Simulation summary

Q: What does r2SCAN give for monoclinic intermetallic TiAl₅ (C2/m)?
A: The incompressibility is 103 GPa.

Task: estimate the PBEsol result for trigonal InAlBSb₃ (P3m1).
Answer: incompressibility 56 GPa

Q: What does PET-MAD-S 1.6 (machine-learned potential) give for monoclinic ordered K₀.₄Na₀.₆H (C2/m)?
A: The incompressibility is 17 GPa.

Task: estimate the PBEsol result for Zr2BTe (P63/mmc).
Answer: incompressibility 128 GPa

Q: What does PBEsol give for tetragonal ZnTlAlS₄ (zinc thallium aluminum sulfide) (I4̄)?
A: The incompressibility is 40 GPa.

Q: What does Stillinger-Weber (force field) give for orthorhombic Cd₇S₄Te₃ (Imm2)?
A: The incompressibility is 51 GPa.

Task: estimate the PET-MAD-S 1.6 (machine-learned potential) result for rhombohedral caesium trifluoride (R3̄m).
Answer: incompressibility 19 GPa

Task: estimate the PBEsol result for AuZnGe (F-43m).
Answer: incompressibility 100 GPa

Task: estimate the PBEsol result for HgZn3Se2Te2 (P3m1).
Answer: incompressibility 52 GPa

Task: estimate the PBEsol result for monoclinic BaSrTa₄O₁₂ (barium strontium tantalum oxide) (P2/m).
Answer: incompressibility 130 GPa

Task: estimate the PET-OMat-S+D3(BJ) (machine-learned potential) result for monoclinic Bi₄S₄I₃Cl (Cm).
Answer: incompressibility 22 GPa

Task: estimate the PET-OMAD-S (machine-learned potential) result for tetragonal barium aluminum tantalate (P4/mmm).
Answer: incompressibility 164 GPa

Task: estimate the r2SCAN result for monoclinic SnTiO₃ (tin titanium oxide) (P2₁/m).
Answer: incompressibility 44 GPa
As measured, SnTiO3 (R-3) has a bulk modulus of 23 GPa (synchrotron powder diffraction in a diamond anvil cell to 19 GPa).

Task: estimate the PBEsol result for tetragonal Cu₂HgPbS₄ (copper mercury lead sulfide) (I4̄2m).
Answer: incompressibility 69 GPa

Q: What does PBEsol give for rhombohedral SrAl₂SnO₆ (strontium aluminum tin oxide) (R3)?
A: The incompressibility is 163 GPa.

Q: What does SevenNet-0 (machine-learned potential) give for rhombohedral intermetallic PdCo₂Sn₄ (R3̄m)?
A: The incompressibility is 115 GPa.

Q: What does PBEsol give for monoclinic Ag₅ScF₈ (silver scandium fluoride) (C2/m)?
A: The incompressibility is 44 GPa.

Task: estimate the HSE06 result for orthorhombic RbNiH (rubidium nickel hydride) (Cmcm).
Answer: incompressibility 17 GPa

Task: estimate the HSE06+D3(BJ) result for GaBiSe (P21/m).
Answer: incompressibility 26 GPa

Q: What does rVV10 give for NbSe2IBr (P-1)?
A: The incompressibility is 27 GPa.

Task: estimate the PBEsol result for tetragonal CsRbMg₂Sb₂ (cesium rubidium magnesium antimonide) (P4mm).
Answer: incompressibility 20 GPa

Q: What does PET-OMAD-S (machine-learned potential) give for monoclinic gallium orthotantalate (C2/m)?
A: The incompressibility is 183 GPa.

Task: estimate the PET-OMAD-S (machine-learned potential) result for tetragonal MgHgPb₂P₄ (magnesium mercury lead phosphide) (I4̄).
Answer: incompressibility 54 GPa

Q: What does EAM (force field) give for tetragonal intermetallic TaPt₂Ni (I4/mmm) (remark: doubtful: it relaxed to a cell whose proportions differ from the given one's by over 8%)?
A: The incompressibility is 213 GPa.